Simulation summary

Formula, Symmetry, System, Theory, Remark, Result, lab value
HfTaC2, R-3m, "Ti substituting for Hf, 1 in 7", DFT (LDA), -, lattice constant a 3.156 Å; unit cell dimension c 15.53 Å; mean distance between the dopant and its 6 nearest neighbours 2.225 Å; ΔV/V (per-atom volumes) -1.212 %, -
ordered Ge0.5Si0.5C, P3m1, "As incorporated on the C sublattice (As_C) (next to 3 Si), sublattice concentration 1/18", DFT (LDA), doubtful: it relaxed to a cell whose proportions differ from the given one's by over 8%, substitutional energy 1.72 eV, -
scandium oxide, R-3c, "neutral interstitial Sc (Sc_i), supercell of 40 atoms, under oxygen-rich conditions", r2SCAN+rVV10, doubtful: it includes the strain energy of another functional's geometry, E_f 12.68 eV, -
TiNbSi4, F222, -, DFT-PBEsol, -, V/N 14.1 A^3/atom, -
cinnabar-type mercury telluride, -, "As incorporated on the Te sublattice (As_Te), sublattice concentration 1/12", DFT-PBEsol, -, theoretical widest gap in the density of states around EF 0.302 eV; theoretical electronic gap between occupied and empty levels 0.000 eV, "undoped HgTe (F-43m): band gap 0 eV (a semimetal, at an unstated temperature)"
PdTa2S2Se4, Cm, "sheet, thickness 1 layer", PBE+D3(BJ), doubtful, E_vac − EF 5.34 eV, -
ordered In0.5Al0.5N, I-42d, "Ga incorporated on the Al sublattice (Ga_Al), sublattice concentration 1/10", DFT-PBEsol, -, lattice constant a 4.706 Å; unit cell dimension c 9.221 Å; mean distance between the dopant and its 4 nearest neighbours 1.951 Å; ΔV/V (per-atom volumes) 0.442 %, -
RhAl3, Pm-3m, "neutral Al-on-Rh antisite, 32-atom cell", WC, -, "near-Fermi-level density of states (DOS, window half-width ≈ 0.4 eV) 0.326 states/eV per atom", -
ferroelectric LiTaO3, R3c, "(11-20) surface, 7.7 Å film", DFT-PBEsol, -, avg. NN distance rNN 1.904 Å; film thickness t from the outermost nuclear positions 7.612 Å; shortest interatomic distance 1.794 Å, -
In4AlP3Sb2, Cm, "neutral Al-on-In antisite defect (Al_In) (site 2 of 4), 30-atom cell, chemical potentials of the pure elements", DFT-r2SCAN, -, E_f -0.23 eV, -
Fe2PtPd (110) surface, Pmmm, film 8.7 angstroms in thickness, PW91, -, "near-Fermi-level density of states (DOS, window half-width ≈ 0.2 eV) 0.895 states/eV per atom; spin polarization near the Fermi level -61.52 %; largest local magnetic moment (spin contribution) 3.042 μ_B", -
MgF2, Pa-3, "Cu substituting for Mg, 25% Cu", DFT-r2SCAN, -, total spin moment ms of the cell 1 μ_B; largest local magnetic moment (spin contribution) 0.785 μ_B, -
Sc2MnSe4, I4_1/amd, "Cr incorporated on the Mn sublattice (Cr_Mn), sublattice concentration 1/4", DFT-PBE, -, theoretical electronic gap between occupied and empty levels 0.000 eV, -
Bi5SbSe4Te5, P3m1, -, optB88-vdW, -, E_form -0.30 eV/atom, -
CoNiAl2, P21, -, MACE-MPA-0 (machine-learned potential), -, min. optical phonon freq. at Γ (imag. as negative) 139.2 cm-1, -
Li2RhPtGa4 (10-10) surface, R-3m, film 3.8 angstroms in thickness, DFT-PBE, -, E_vac − EF 3.65 eV, -